formula & symmetry & system & method & average volume per atom [Å³/atom] & measured \\
\hline
SrCuSb & P63/mmc & - & GGA-PBEsol & 25 & - \\
Ru5Si3 & Cmmm & - & r²SCAN & 13 & - \\
H2Ca2O3 & P-3m1 & - & r²SCAN+rVV10 & 12 & - \\
C26H16O2 & P21/c & biaxial ε∥ = +3%, (010) plane & rVV10 & 10 & unstrained C26H16O2 (P21/c): volume = 10.26 Å³/atom (296 K, diffraction) \\
Ba2Ag2Te2Se & C2/m & - & MACE-MPA-0+D3(BJ) (machine-learned potential) & 33 & - \\
Cs2CaZn2S4 & C2/m & +1% uniaxial strain along [010] & SevenNet-l3i5 (machine-learned potential) & 28 & - \\
AgSnBi & P-43m & - & BLYP & 30 & - \\
CoCu2 & P-3m1 & biaxial ε∥ = +1.5%, (0001) plane & MEAM (force field) & 12 & - \\
TiV2CrC4 & R3m & - & GGA-PBEsol & 9 & - \\
Sn5Se3Te2 & C2/m & at 1.5 GPa & r²SCAN & 28 & - \\
alpha-CsPbCl3 & - & - & PET-OMAD-S (machine-learned potential) & 35 & volume = 35.22 Å³/atom (diffraction) \\
Ta11Cr & Cmmm & biaxial ε∥ = +1.6%, (001) plane & MACE-MPA-0 (machine-learned potential) & 18 & - \\